Computed values

Heusler TiNi2Ga [Fm-3m]; DFT-PBEsol; bulk modulus 186 GPa
NbMoSiC [P-6m2]; DFT-PBEsol; bulk modulus 234 GPa
NbTa [Pm-3m]; DFT-PBEsol; bulk modulus 195 GPa
Au2S [Pn-3m]; DFT-r2SCAN; bulk modulus 79 GPa [observed: bulk modulus = 18.6 GPa (cubic cuprite-type, powder, 300 K, diamond-anvil cell synchrotron XRD)]
ordered CdSe0.5Te0.5 [R3m]; PET-OMAD-S (machine-learned potential); bulk modulus 44 GPa
TiTaW2 [P4mm]; DFT-r2SCAN; bulk modulus 212 GPa
Ti2TaWN2 [P4mm]; DFT-PBEsol; bulk modulus 239 GPa
MoPt2-type VPt2; DFT-PBEsol; bulk modulus 280 GPa
Na [Im-3m], started as bcc; DFT-PBEsol; bulk modulus 9 GPa [observed: bulk modulus = 6.2 GPa (298 K, isothermal)]
Na2LiRh3O6 [C2/m]; DFT-PBEsol; bulk modulus 129 GPa
HgZn2S3 [I-4m2]; Stillinger-Weber (force field); bulk modulus 77 GPa
IrRhNiAl3 [P4mm]; DFT-PBEsol; bulk modulus 209 GPa
SrHCl [P4/nmm]; DFT-PBEsol; bulk modulus 44 GPa
VMo3N4 [P-6m2]; DFT-PBEsol; bulk modulus 374 GPa
wurtzite InN [P63mc], +1.2% biaxial strain in the (0001) plane; DFT-PBEsol; bulk modulus 127 GPa [observed: unstrained InN (wurtzite, P63mc): bulk modulus = 126 GPa]
WHfSi [I4mm]; MACE-MPA-0 (machine-learned potential); bulk modulus 174 GPa
CuAu-ordered GaP0.5As0.5, +0.75% isotropic strain within the (001) plane; DFT-PBEsol; bulk modulus 75 GPa
CaCd [Pm-3m], lattice fixed to that of SrCd; MACE-MPA-0 (machine-learned potential); bulk modulus 13 GPa
Li2MgZnAs2 [P-4m2]; PET-OMAD-S (machine-learned potential); bulk modulus 53 GPa
KAg3Br4 [Pm-3m]; DFT-PBE; bulk modulus 29 GPa
cubic TiC; DFT-PBE; bulk modulus 253 GPa [observed: bulk modulus = 240.1 GPa]
KScO2 [R-3m]; PET-OMAD-S (machine-learned potential); bulk modulus 102 GPa
ZnSe, -1.6% isotropic strain within the (001) plane; DFT-PBEsol; bulk modulus 70 GPa [observed: unstrained ZnSe (F-43m): bulk modulus = 64.57 GPa]
GaBP2 [R3m]; PET-MAD-S 1.6+D3(BJ) (machine-learned potential); bulk modulus 115 GPa